DFT results

Compound, Space group, Case, Functional, Remark, Result, expt.
RbHI2, I4/mcm, on the lattice of CsHI2, GGA-PBEsol, -, εs 10, -
TiV5C3, R3, -, SevenNet-0 (machine-learned potential), -, volume 11 A^3/atom, -
Y3Cu3SiGe2, P-62m, -, HSE06, -, softest optical mode frequency at q = 0 (negative if unstable) 97.87 cm^-1, -
rhombohedral SrTlB2O6, "R-3, rhombohedral", -, r²SCAN, -, softest optical mode frequency at q = 0 (negative if unstable) 97.03 cm^-1, -
monoclinic SOI2, "P21/m, monoclinic", using the SOBr2 cell parameters, r²SCAN+D3(BJ), without LO-TO splitting, highest Γ-point phonon frequency 1176 cm^-1, -
hexagonal delafossite YCuO2, -, uniaxial [0001] strain of -1.6%, r²SCAN, -, a 3.554 Å; unit-cell edge length c 11.15 Å; D_calc 5.024 g/cc; average nearest-neighbor distance ⟨dNN⟩ 1.915 Å; d_min(Cu–first shell) 1.794 Å; maximum first-shell Cu–neighbour separation r_max 1.794 Å, "unstrained YCuO2 (P63/mmc): a = 3.522, c = 11.42 Å (powder)"
tetragonal Cu3SbTe4, "I-42m, tetragonal", -, optB88-vdW, -, "near-Fermi-level density of states (DOS, window half-width ≈ 0.2 eV) 0.431 states/eV per atom", -
monoclinic Nb5Ga, "P2/m, monoclinic", -, optB88-vdW, -, "near-Fermi-level density of states (DOS, window half-width ≈ 0.2 eV) 0.872 states/eV per atom", -
rhombohedral As2S2Te, "R3m, rhombohedral", -, rVV10, -, volume 24 A^3/atom, -
ScAu5, P4/mmm, -, GGA-PBEsol, -, ρ(300 K) 13 μΩ·cm, -
tetragonal ordered HgSe0.2Te0.8, "I-4, tetragonal", -, PET-OMAD-S (machine-learned potential), -, heat of formation -0.1 eV atom⁻¹, -
rhombohedral CdGa4P4Se, "R3m, rhombohedral", using the CdGa4As4Se cell parameters, GGA-PBEsol, without LO-TO splitting, highest Γ-point phonon frequency 333 cm^-1, -
monoclinic Sc5BN6, "P2/m, monoclinic", -, r²SCAN0, -, theoretical minimum direct band gap 2.131 eV, -
rhombohedral BaLaNO, "R3m, rhombohedral", "(10-10)-plane biaxial strain: +1.5%, cell clamped out of plane", GGA-PBEsol, -, total energy per atom referenced to zero strain 5.131 meV/atom; avg. in-plane stress (+ = tension) 2.908 GPa, -
rhombohedral KAgF6, "R-3m, rhombohedral", at 1.5 gigapascals, LDA, -, theoretical bandgap 1.3 eV, -
hexagonal ScAuGe, "P63mc, hexagonal", uniaxial [11-20] strain of +1%, LDA, -, "near-Fermi-level density of states (DOS, window half-width ≈ 0.2 eV) 0.305 states/eV per atom; total energy per atom referenced to zero strain 0.716 meV/atom; axial stress under uniaxial loading (tensile positive) 1.321 GPa", -